Simulation summary

| formula | symmetry | system | observed | functional | result |
|---|---|---|---|---|---|
| ScSr2 | I4/mmm | - | - | OFR2 | volume per atom 40.9 A^3/atom |
| TaHfScO6 | P42nm | - | - | DFT (r2SCAN) | hole effective mass mh* harmonically averaged over directions 2.076 m_e |
| HgCdSSe | R3m | - | - | HLE16 | electron effective mass 0.13 m_e |
| quaternary Heusler SnNiCoMn | - | -1% biaxial strain in the (001) plane | - | hybrid DFT (HSE06) | volume per atom 14.0 A^3/atom |
| TiZr3S8 | R-3m | at 4 GPa | - | r²SCAN+D3(BJ) | softest optical mode frequency at q = 0 (negative if unstable) 52.18 1/cm |
| Ca4Cl3FAt4 | I-42m | - | - | HSE06+D3 | computed electronic band gap 3.95 eV |
| Ca2Ba2SiGeS8 | Pm | - | - | GW (G0W0@r²SCAN) | computed electronic band gap 4.41 eV |
| corundum-type In2O3 | R-3c | - | volume = 12.61 Å³/atom (diffraction) | DFT-PBEsol | volume per atom 12.8 A^3/atom |